Computed values

formula, symmetry, system, observed, functional, remark, result
Sc2Pt4AlSi, Amm2, "(010) surface, 3.5 Å film", -, r²SCAN, -, surface energy 1.70 J/m²
BaAg2Al, R-3m, -, -, HSE, -, calculated band gap 0.00 eV
Hf2Fe3Sn(10-10) surface, #194, 4.4 Å film, -, HSE, doubtful: it includes the strain energy of another functional's geometry, surface energy 2.21 J/m²
In5N3P2, #8, "Sn_In (site 3 of 5), 1 in 15", -, r²SCAN, -, density of states within about 0.4 eV of the Fermi level 0.070 states/eV per atom
Co2Cu2Al, #166, "Si_Al, 1 in 7", -, vdW-DF2, "doubtful: a missing or small moment may come from starting with too little spin, or none", density of states within about 0.4 eV of the Fermi level 0.871 states/eV per atom
TaMoNiAl(110) surface, #216, 6.5 Å film, -, HISS, doubtful: it includes the strain energy of another functional's geometry, surface energy 2.62 J/m²
CrAl8, I4/mmm, "(001) surface, 7.8 Å film", -, r²SCAN, -, mean distance to the nearest neighbour 2.763 Å; distance between the film's outermost nuclei 6.026 Å; shortest distance between two atoms 2.719 Å
BaYBi, I4/mmm, "(100) surface, 7.3 Å film", -, GAM, -, density of states within about 0.2 eV of the Fermi level 1.210 states/eV per atom
MgCuAgI4, I-4, -, -, PBEsol+D3(BJ), -, hole mass (harmonic mean over directions) 0.614 m_e; shear modulus (Hill average) 7.96 GPa; Young's modulus (Hill average) 21.78 GPa; highest zone-centre vibration of the computed cell 273.2 cm⁻¹; energy of mixing from MgCu2I4 and MgAg2I4 in the I-42m structure -1.637 meV/atom; Poisson's ratio (Hill average) 0.367
Sc2InN, P63/mmc, "(10-10) surface, 11.2 Å film", -, r²SCAN, -, work function 3.24 eV
TaTi2O6(001) surface, #136, 17.9 Å film, -, PBEsol+DMFT, -, largest lasting moment of a d shell in the paramagnet 0.773 μB; largest instantaneous moment of a d shell 1.321 μB
GdO2, C2/m, "(010) surface, 3.9 Å film", -, LDA+U+SOC, doubtful: it includes the strain energy of another functional's geometry, surface energy 1.32 J/m²
SrLa2Cu6(10-10) surface, #191, 12.8 Å film, -, GGA-PBEsol, -, density of states within about 0.2 eV of the Fermi level 0.772 states/eV per atom
NaCl-type americium phosphide(110) surface, -, 11.9 Å film, -, PBEsol+SOC, -, work function 3.25 eV
Mg2CuInS4(100) surface, #121, 14.0 Å film, -, HSE, -, electron affinity 3.49 eV
double perovskite barium indium tantalate, -, "Lu_Ba, 1 in 8", -, GGA-PBEsol, -, substitution energy 2.23 eV
silicon phosphide (SiP), #166, -, SiP (Cmc21): band gap = 1.71 eV, HISS, -, calculated band gap 1.48 eV
Cd3ZnSTe3, Amm2, "neutral Zn-on-Cd antisite (next to 1 S and 3 Te), 32-atom cell, from the pure elements", -, HSE, -, formation energy -0.02 eV
Y2Ni6B, -, "film with its surfaces parallel to the (111) planes, about 9 Å thick (on the ordered crystal's own axes)", -, PBEsol+SOC, -, work function 3.77 eV
WCoPt2, #139, "Zr_W, 1 in 9", -, GGA-PBEsol, -, density of states within about 0.4 eV of the Fermi level 0.971 states/eV per atom; spin polarisation near the Fermi level -27.27 %; net spin moment of the cell 5.891 μB; largest spin moment on one atom 1.068 μB
YSc2N3, #164, -, -, LAK, -, density of states within about 0.4 eV of the Fermi level 0.009 states/eV per atom
MgZn5O6, #12, -, -, GGA-PBEsol, -, calculated smallest direct gap 1.268 eV
PbCdI4, #12, "2D sheet, 2 layers", -, vdW-DF-cx, -, hole mass (harmonic mean over directions) 0.792 m_e
BaNCOI, #62, -, -, MACE-MPA-0 (machine-learned potential), -, formation energy -1.50 eV per atom